We ran r²SCAN+rVV10 on AgCuAl2 [P-6m2] ((10-10) in-plane biaxial strain of +1%) and found that its average volume per atom is 14.9 Å³ per atom.
When InGa3AlP5 [R3m] ((0001) in-plane biaxial strain of +2.25%) is calculated with PET-OMat-S (machine-learned potential), the average volume per atom is 22.7 Å³ per atom.
We ran GGA-PBE on hafnium titanate [C2/m] and found that its average volume per atom is 13.0 Å³ per atom.
When CaPbTi2O6 [Imm2] is calculated with GGA-PBE, the average volume per atom is 12.2 Å³ per atom.
Experiment gives CdS (F-43m) a volume of 24.81 Å³/atom (diffraction). When zinc-blende CdS [F-43m] is calculated with SevenNet-l3i5 (machine-learned potential), the average volume per atom is 26.2 Å³ per atom.
When Ni2BiBr [P-6m2] (at p = 10 GPa) is calculated with GGA-PBEsol, the average volume per atom is 16.5 Å³ per atom.
When HfZrVTe6 [P3m1] (ε_[1-100] = +1.5%, uniaxial) is calculated with PBE+D3(BJ), the average volume per atom is 26.8 Å³ per atom.
In the lab, GaSe (P63/mmc) shows a volume of 24.24 Å³/atom (diffraction). We ran LDA on 2H β-gallium monoselenide and found that its average volume per atom is 23.6 Å³ per atom.
Measurements on GaN (P63mc) find a volume of 11.52 Å³/atom (diffraction). When wurtzite GaN [P63mc] is calculated with PET-OMat-S+D3(BJ) (machine-learned potential), the average volume per atom is 11.5 Å³ per atom.
In the lab, TiCo2 (Fd-3m) shows a volume of 12.55 Å³/atom (diffraction). When C36 TiCo2 [P63/mmc] is calculated with GGA-PBEsol, the average volume per atom is 11.7 Å³ per atom.
When Ba2TiSnO6 [P4/mmm] (at p = 2.5 GPa) is calculated with PET-MAD-S 1.6 (machine-learned potential), the average volume per atom is 13.3 Å³ per atom.
We ran PET-MAD-S 1.6 (machine-learned potential) on Sb3GaAs4 [P3m1] (at p = 3 GPa) and found that its average volume per atom is 27.3 Å³ per atom.
We ran PW91 on AgCo4InS8 [F-43m] (at p = 4 GPa) and found that its average volume per atom is 16.5 Å³ per atom.
We ran SevenNet-l3i5 (machine-learned potential) on Ta2ZrCN2 [Cm] and found that its average volume per atom is 12.6 Å³ per atom.
We ran GGA-PBE on Ir3CdN [Pm-3m] and found that its average volume per atom is 14.2 Å³ per atom.
Experimentally, FeP (Pnma) has a volume of 11.80 Å³/atom (diffraction). We ran GGA-PBEsol on MnP-type iron(III) phosphide and found that its average volume per atom is 11.0 Å³ per atom.